We ran SOGGA on RhZr [Cmmm] and found that its volume is 17.1 Å^3/atom. Experimentally, RhZr (Pm-3m) has a volume of 17.24 Å³/atom (diffraction).
When Zr₃Sr₂O₈ [C2/m] (at 12 GPa) is calculated with rigid-ion Morse (force field), the volume is 14.4 Å^3/atom.
We ran SCAN+rVV10 on In2Al6As7Bi [P3m1] and found that its volume is 24.9 Å^3/atom.
When AlAgSiTe₂Se₂ [C2] (C2-ordered, unlike-pair fraction 33%) is calculated with HSE, the volume is 28.8 Å^3/atom.
When Cu₃Au₂ [Fdd2] is calculated with GGA-PBEsol, the volume is 13.8 Å^3/atom.
We ran GGA-PBEsol on Al₃RhMg₂ [R3̄m] (at 15 GPa) and found that its volume is 14.7 Å^3/atom.
When TlSe-type InGaTe2 [I4/mcm] (-1% biaxial strain in the (100) plane) is calculated with SOGGA, the volume is 27.2 Å^3/atom.
We ran HSE on Sn₄CuPd₂ [R3̄m] (ε_biax = +2% in the (112̄0) plane) and found that its volume is 21.2 Å^3/atom.
When Co₂OS [Pmmn] is calculated with CHGNet 0.3.0 (machine-learned potential) (remark: doubtful: it relaxed to a cell whose proportions differ from the given one's by over 8%), the volume is 12.0 Å^3/atom.
When cubic magnesium germanide is calculated with MACE-MPA-0 (machine-learned potential), the volume is 21.7 Å^3/atom.
We ran PET-OMat-S+D3(BJ) (machine-learned potential) on La2FeCoO6 [R-3] (-1.5% uniaxial strain along [0001]) and found that its volume is 11.5 Å^3/atom.
We ran MACE-MPA-0 (machine-learned potential) on RhCa₃O₆ [Fm3̄m] and found that its volume is 13.8 Å^3/atom.
When WTeO6 [Cmmm] is calculated with PET-MAD-S 1.6 (machine-learned potential), the volume is 14.7 Å^3/atom.
When AuAgCs₆S₂ [P6̄m2] is calculated with AM05, the volume is 52.9 Å^3/atom.
When YHfPt2 [P4/mmm] is calculated with rev-vdW-DF2, the volume is 19.7 Å^3/atom.
We ran rev-vdW-DF2 on Pt3TiTeSe7 [Cm] and found that its volume is 22.1 Å^3/atom.
We ran MACE-MPA-0 (machine-learned potential) on Be2Zn3S3Te2 [R3m] and found that its volume is 21.2 Å^3/atom.
We ran PET-OMAD-S+D3(BJ) (machine-learned potential) on C₁₀H₁₀O₂S₂ [C2/c] (ε_biax = -1.5% in the (010) plane) and found that its volume is 9.6 Å^3/atom. Measurements on unstrained C10H10O2S2 (C2/c) find a volume of 10.54 Å³/atom (153 K, diffraction).
We ran rVV10 on C₈H₄Cr₂S₈P₂ [Cmce] and found that its volume is 19.9 Å^3/atom.
We ran GGA-PBEsol on InGaFe₆ [P4/mmm] and found that its volume is 12.4 Å^3/atom.
When TlScK₂Cl₆ [R3] (R3-ordered, unlike-pair fraction 80%) is calculated with HSE, the volume is 32.1 Å^3/atom.
When TiZr₃S₈ [Cmmm] is calculated with GGA-PBEsol, the volume is 21.8 Å^3/atom.
When GaAl₂Zn₃Au₃Ti₃ [P1̄] is calculated with PET-OMat-S (machine-learned potential), the volume is 16.0 Å^3/atom.
We ran GGA-PBEsol on GaNiSe₂ [Pmm2] and found that its volume is 20.6 Å^3/atom.